DFT results

Sm3OSF5 (space group Pm) / GW (G0W0@r2SCAN) (remark: 4f levels left out) / calculated band gap: 5.9 eV
Mo7NbF48 (space group Immm) / HSE06+D3 / calculated band gap: 1.0 eV
Nb2SiTe4 (space group P-1) / r2SCAN+D4 / calculated band gap: 0.2 eV [measured: Nb2SiTe4 (monoclinic layered, P21/c): band gap = 0.3 eV (single crystal, 77 K, ARPES)]
ordered Ga0.5Al0.5PS4 (space group P222) / DFT-HSE06 / calculated band gap: 3.7 eV
dititanium nitride (space group Cmcm) / DFT-PBEsol / calculated band gap: 0.0 eV
TaPd3Pt4 (space group I4/mmm) / DFT-r2SCAN / calculated band gap: 0.0 eV
BaGa2As2 (space group P21/c) / DFT-HSE06 / calculated band gap: 1.7 eV
dipotassium tetrafluorozincate (space group I4/mmm) / DFT-HSE06 / calculated band gap: 6.8 eV
CdZn4S5 (space group P63mc) / DD-r2SCANH with spin-orbit coupling / calculated band gap: 3.3 eV [measured: CdZn4S5 (alloy, F-43m): band gap = 3.25 eV (film, 190 nm, optical absorption)]
Mg3CdSe4 (space group P-43m) / DFT-HSE06 / calculated band gap: 3.0 eV
ZnMg2P2 (space group P3m1) / evGW0 / calculated band gap: 2.0 eV
GaMgAgTe3 (space group Cc) / DD-RSH-CAM with spin-orbit coupling / calculated band gap: 1.9 eV
Rb2TeSe4 (space group C2/m) / DFT-HSE06 / calculated band gap: 1.7 eV
Na2Mn2S3 (space group C2/c) / DFT-HSE06 / calculated band gap: 3.5 eV
SnHf3Sr4O12 (space group P-1) / DFT-r2SCAN / calculated band gap: 4.9 eV
Ga2HgS2 (space group R-3m) / DFT-HSE06 / calculated band gap: 1.6 eV
LiI·H2O (space group Pmma) / DFT-HSE06 / calculated band gap: 4.8 eV
BiAlB2O6 (space group C2) / DFT-HSE06 / calculated band gap: 5.5 eV
MoV7Sr32N32 (space group P1) / DFT-HSE06 / calculated band gap: 0.5 eV
Na2Ni2C12O12·2H2O (space group P2_1/c) / DFT-HSE06 / calculated band gap: 4.3 eV
manganese fluosilicate (space group R-3) / DFT-HSE06 / calculated band gap: 6.9 eV
pyrochlore lanthanum dititanate (space group Fd-3m) / DFT-HSE06 / calculated band gap: 4.5 eV [measured: La2Ti2O7 (monoclinic perovskite, P21): band gap = 3.8 eV]
α-cadmium diphosphide / r2SCAN+rVV10 / calculated band gap: 1.6 eV [measured: CdP2 (phase not stated): band gap = 2.02 eV]
Pr7HfNi8Bi8 (space group F-43m) / DFT-HSE06 (remark: 4f levels left out) / calculated band gap: 0.0 eV
CdSnO3 (space group Pnma) / DFT-r2SCAN / calculated band gap: 1.6 eV [measured: band gap = 3.0 eV (powder)]
Al7Ga16In8BiO48 (space group C2) / HSEsol / calculated band gap: 2.7 eV
Ba7Sr8VO32 (space group P1) / r2SCAN0 / calculated band gap: 3.1 eV
MgBi4Te7 (space group P-3m1) / DFT-HSE06 / calculated band gap: 1.0 eV
CaB2C2 (space group I4/mcm) / HSE06+D3 / calculated band gap: 0.9 eV
Zn3Ba2As2O2 (space group I4/mmm) / DFT-HSE06 / calculated band gap: 1.1 eV
ordered Hf0.75Ti0.25O2 (space group P-1) / DFT-HSE06 / calculated band gap: 4.6 eV
HgCs2Te (space group Fm-3m) / G0W0 with spin-orbit coupling / calculated band gap: 2.8 eV